Computed values

Calculations on GaHf2AsSeS in P-4m2 with r2SCAN yield a density ρ of 9.38 g/cm3, an E$_{coh}$ per atom of 5.19 eV per atom and a DOS(E$_{F}$) of 0.12 per eV per atom.

With PBEsol, we obtain for Ti9Ta11Sn2Ge6C16 in R-3m a modulus of elasticity in shear of 120 GPa and a Young's modulus E of 301 GPa.

Measurements on AgI (P6mm) find a volume of 34.45 Å³/atom (diffraction). With HSE06+D3, we obtain for AgI (silver iodide) in #139 a V/N of 29.6 Å3/atom.

Calculations on Ag$_{2}$GeTeO$_{6}$ in #146 with r2SCAN+rVV10 yield a V/N of 12.7 Å3/atom.

Calculations on K16Cd8OTe15 in Pmc21 with r2SCAN+rVV10 yield a modulus of elasticity in shear of 7 GPa and a Young's modulus E of 19 GPa.

With r2SCAN, we obtain for the (0001) surface plane of LiRhAl$_{2}$ intermetallic in #166 a work function φ of 3.44 eV.

With r2SCAN, we obtain for HfTi$_{2}$In$_{2}$C$_{2}$ (hafnium titanium indium carbide) in #166 a formation enthalpy of -0.73 eV per atom.

Calculations on CoRh4Ge2 in P4/mmm with r2SCAN yield a formation enthalpy of -0.36 eV per atom.

With r2SCAN, we obtain for MgNi$_{21}$In$_{6}$N$_{7}$ (magnesium nickel indium nitride) in #148 a total magnetic moment per atom of 0.00 μB/atom.

With r2SCAN, we obtain for Sr$_{6}$Ge$_{2}$V$_{3}$O$_{16}$ in #139 a bulk modulus B$_{0}$ of 175 GPa.

With r2SCAN, we obtain for Ba4Ta7O15 in P4/mmm a γ (most stable face and termination) of 0.45 J/m2 and a WF of the most easily formed facet in its most stable termination of 1.68 eV.

With r2SCAN, we obtain for a neutral N vacancy in Lu2Hf3N6 in C2/m a change in net spin moment caused by a single vacancy of 0.00 μB.

Calculations on ordered Ge$_{0.125}$Si$_{0.875}$ in #166 with the study of doping limits (r2SCAN+rVV10, against HSE06's band edges) yield an E$_{C}$ − E$_{F}$ at the n-type doping limit of -1.13 eV and a p-type Fermi-level pinning energy above the valence-band maximum of -1.42 eV.

With r2SCAN+rVV10, we obtain for HgAl$_{2}$SiAs$_{4}$ in #121 a total magnetic moment per atom of 0.00 μB/atom.

With HSE06, we obtain for Ca2HfO4 in Pbam a formation enthalpy of -3.33 eV per atom.

Calculations on Sr$_{2}$AlCrO$_{5}$ (strontium aluminum chromium oxide) in #46 with r2SCAN yield a density ρ of 4.81 g/cm3, an energy above the lowest-energy combination of other phases of -6 meV/atom and an E$_{coh}$ per atom of 5.77 eV per atom.